Simulation summary

crystal & space group & case & method & remark & result & experiment \\
\hline
FeTeO4 & Cmmm, #65 & - & DFT (LDA) & not the ground state & largest on-site spin moment 3.629 μB & - \\
ScGaAl2N4 & P3m1 & P3m1 order with 40% unlike pairs & MACE-MPA-0 (machine-learned potential) & - & energy relative to the P3m1 ordering with 20% unlike pairs 6.020 meV/atom & - \\
CuNb2MoCo8 & P-4m2 & on the lattice of TiNb2MoCo8 & DFT-PBE & doubtful & magnetization M 0.81 Bohr magnetons per atom & - \\
CdTe & Fm-3m & on the lattice of MnTe & PET-OMat-S (machine-learned potential) & - & bulk modulus K 112 GPa & unstrained CdTe (cubic, F-43m): bulk modulus = 42.4 GPa (298 K) \\
NiAg & R-3m, #166 & - & DFT-PBE & - & mean Fermi speed 3.114 10⁵ m/s & - \\
CaZn3O4 & Amm2, #38 & -2% equibiaxial strain in (010) & DFT-r2SCAN & - & longest O–X distance (X = first-shell neighbor) 2.242 Å; relative change in the (010) interplanar spacing 2.250 % & - \\
Li5GaN2Te & P4/mmm, #123 & - & PET-OMat-S (machine-learned potential) & without LO-TO splitting & highest optical phonon frequency at Γ 808 cm-1 & - \\
RuSi & Fm-3m & at 4.5 GPa & MACE-MPA-0 (machine-learned potential) & - & volume 14.3 Å³ per atom & - \\
YInAl2As4 & P4/mmm, #123 & - & TPSS & - & density of electronic states g(E) within roughly 0.2 eV on either side of the Fermi level 0.323 states/eV per atom & - \\
GeZrO3 & Pm-3m, #221 & - & DFT-HSE06 & - & calculated VBM–CBM gap 2.55 eV & - \\
Mn6IrNi & P4/mmm, #123 & - & MACE-MPA-0 (machine-learned potential) & - & volume 11.9 Å³ per atom & - \\
K2PtSeS & Pmmm & -0.8% biaxial strain in the (001) plane & DFT (LDA) & - & strain energy E_s 1.186 meV/atom; mean in-plane stress (negative in compression) -0.954 GPa & - \\
moncheite (platinum ditelluride) & - & -2% equibiaxial strain in (10-10) & DFT (LDA) & - & calculated VBM–CBM gap 0.00 eV & PtTe2 (1T monolayer, P-3m1): band gap = 0.51 eV (monolayer, film, scanning tunneling spectroscopy) \\
Ba3SnTi2O9 & Cmmm, #65 & - & revTPSS & doubtful: it includes the strain energy of another functional's geometry & E_f -2.90 eV per atom & - \\
tritin tetranitride & I-43d, #220 & - & DFT-PBE & - & lowest optical phonon frequency at Γ (imaginary shown as negative) 76.24 cm-1 & - \\
antifluorite sodium monoxide & - & - & DFT-r2SCAN & - & lowest optical phonon frequency at Γ (imaginary shown as negative) 245.6 cm-1; average electronic part of the relative permittivity 2.860; polarization-averaged long-wavelength refractive index 1.691; Δn (n_e − n_o) 0.000 & - \\